First-principles data

DFT (PBEsol) run on orthorhombic AgLiH4N2 [No. 43] finished: electron effective mass = 0.75 electron masses
DFT (PBEsol) run on tetragonal WMoC [No. 119], P incorporated on the C sublattice (P_C) (next to 2 Mo and 4 W), 1 in 10 finished: density of states within about 0.4 eV of the Fermi level = 0.444 states/eV per atom
HSE06@PBE run on wurtzite ZnO(10-10) surface [No. 186], 11.2 Å film finished: electron affinity = 4.8 eV; vs observed: electron affinity = 4.6 eV ((10-10) face)
DFT (PBEsol) run on hexagonal BaInBO3F2 [No. 190], neutral Ba vacancy (V_Ba), 48-atom cell finished: mean outward shift of the defect site's first shell of neighbours = 0.133 Å, largest shift of a host atom = 0.247 Å
HSE06 hybrid DFT run on MgO [Fm-3m], (110) surface, 10.5 Å film finished: ionization energy = 5.5 eV; vs observed: MgO (Fm-3m): ionisation energy = 9.1 eV (UPS)
DFT (PBE) run on rhombohedral ordered Hf0.25Zr0.25Ti0.5N(11-20) surface [No. 166], 4.7 Å film finished: density of states within about 0.2 eV of the Fermi level = 0.599 states/eV per atom
LDA (VWN) run on tetragonal Hg2In(100) surface [No. 139], 5.5 Å film (remark: doubtful: it includes the strain energy of another functional's geometry) finished: surface energy = 0.6 J/m²
DFT (PBE) run on tetragonal CoNiSi4(101) surface [No. 123], 6.2 Å film (remark: doubtful: the k-mesh, or the interpolation on it, may be too coarse) finished: density of states within about 0.2 eV of the Fermi level = 0.229 states/eV per atom
DFT (PBE) run on orthorhombic ScSbGa2YN5 [No. 44] finished: density of states within about 0.4 eV of the Fermi level = 0.197 states/eV per atom
PET-OMat-S (machine-learned potential) run on rhombohedral CdCo2Sb2P6O24 [No. 148] finished: bulk modulus = 71 GPa
DFT (PBE) run on cubic TiNiSi [No. 216] finished: formation energy = -0.8 eV per atom
MACE-MPA-0 (machine-learned potential) run on tetragonal ordered Ba1.5Sr0.5ZrSnO6 [No. 107] finished: highest zone-centre vibration of the computed cell = 767.2 cm⁻¹
PW91 run on trigonal Li2SnN2(10-11) surface [No. 164], 5.1 Å film finished: ionization energy = 3.7 eV
DFT (PBEsol) run on LiCuO2 [C2/m], (100) surface, 7.5 Å film finished: surface energy = 0.3 J/m²
DFT (PBE) run on tetragonal Ru2Pt2NiAl5(110) surface [No. 99], 6.5 Å film finished: work function = 4.7 eV
PBEsol+D3(BJ) run on trigonal ordered AlTe0.25Se0.25S0.5 [No. 156], Ge incorporated on the Al sublattice (Ge_Al) (site 3 of 4), 1 in 16 (remark: doubtful: it includes the strain energy of another functional's geometry) finished: substitution energy = 0.7 eV